Calculated properties

According to r²SCAN, TaRh2B2 in Cc has a current spin polarization (I_maj − I_min)/(I_maj + I_min) of 0.0 %, a smallest principal plasma frequency of 1.54 eV, a largest principal plasma frequency of 2.86 eV, a ρ × λ of 26.6 10⁻¹⁶ Ω m², a ρλ along the best axis of 18.3 10⁻¹⁶ Ω m² and a highest ρλ among the transport axes of 49.5 10⁻¹⁶ Ω m².
According to at 0 K, r2SCAN, Rb2LiVO4 in Cmc21 has a max. clamped EO coefficient rij of 2.98 pm/V, a maximum clamped EO figure of merit n³r/εr (εr in the field direction) of 1.85 pm/V and a maximum clamped electro-optic figure of merit n³r of 13.9 pm/V.
At the HSE level, chalcopyrite LiGaTe2 shows a calculated VBM–CBM gap of 2.53 eV. In experiments on LiGaTe2 (I-42d), the band gap is 2.41 eV (chalcopyrite, single crystal, 298 K).
According to r2SCAN with the coupling to phonons, La3PbN in Pm-3m has an electronic specific heat coefficient γ calculated with r2SCAN of 12.29 mJ/(mol K²).
According to r2SCAN, averaged at 300 K, Ge4Te3I2 in Cm has an average hole effective mass of 0.30 m_e.
According to HSE, Be(OH)F in P212121 has a calculated VBM–CBM gap of 8.27 eV.
At the r²SCAN level, Ti2TcB2 in Immm shows a magnetization M of 0.00 μB/atom.
At the DD-RSH-CAM with spin-orbit coupling level, Li2CdSiS4 in Pmn2_1 shows a calculated VBM–CBM gap of 4.77 eV. When it is measured, the band gap is 3.76 eV.